DFT results

r2SCAN+U shifted to the HSE06 gap run on Mg(VO)2(PO4)2 (C2/m) finished: static index of refraction (electronic only) = 1.78, high-frequency dielectric constant ε∞ = 3.18, 589 nm refractive index = 1.81, birefringence Δn at long wavelengths = 0.196, birefringence Δn at 589 nm = 0.209, Abbe value = 38
r2SCAN+rVV10 shifted to the HSE06 gap run on Rb6OTe2 (P-3m1) finished: n(E ⊥ c) at 589 nm = 2.05, index of refraction along c at a wavelength of 589 nm = 2.09
r2SCAN run on InMnPd2 (P4/mmm) finished: real dielectric function ε1(633 nm) = -2.0, imaginary part of the relative permittivity at 633 nm = 10
r2SCAN run on CoY4B14 (P4/mnc) finished: 450 nm reflectance = 36 %, 550 nm reflectance = 44 %, 633 nm reflectance = 44 %, 650 nm reflectance = 45 %
r2SCAN run on NbAgAu (P4/nmm) finished: second-order elastic constant C11 = 221 GPa, second-order elastic constant C12 = 105 GPa, second-order elastic constant C13 = 112 GPa, second-order elastic constant C33 = 203 GPa, second-order elastic constant C44 = 49.5 GPa, second-order elastic constant C66 = -0.1 GPa
r2SCAN run on AlRu2B2 (I4/mmm) finished: 4d orbital population per Ru atom (occupied states) = 7.3, centroid of the occupied Ru 4d PDOS (EF = 0) = -2.66 eV, 3p orbital population per Al atom (occupied states) = 2.0, centroid of the occupied Al 3p PDOS (EF = 0) = -3.37 eV, 2p orbital population per B atom (occupied states) = 2.2, centroid of the occupied B 2p PDOS (EF = 0) = -4.33 eV
r2SCAN run on InIrTi (C2/m) finished: absorption cross section per particle volume (C_abs/V) for a small sphere immersed in water, 400 to 700 nm = 13 μm²/μm³, absorption cross section per particle volume (C_abs/V) for a small sphere immersed in water, 700 to 1350 nm = 6.1 μm²/μm³
r2SCAN run on PtRuNi3 (P-1) finished: magnetisation μ0M = 0.65 T, spin polarization ratio at the Fermi level = -20 %
r2SCAN run on B2 cadmium oxide finished: volume = 12.1 Å³ per atom; vs expt.: CdO (Fm-3m): volume 12.94 Å³/atom (diffraction)
r2SCAN run on LaYAlSi (Amm2) finished: avg. Bader vol. (La) = 25.8 Å3, avg. Bader vol. (Y) = 18.9 Å3, avg. Bader vol. (Al) = 23.4 Å3, avg. Bader vol. (Si) = 34.4 Å3
r2SCAN run on Ni9Sr2Ge (Cmmm) finished: volume = 14.3 Å³ per atom
HSE06 run on VEuSi2O7 (C2) finished: calculated smallest direct gap = 1.22 eV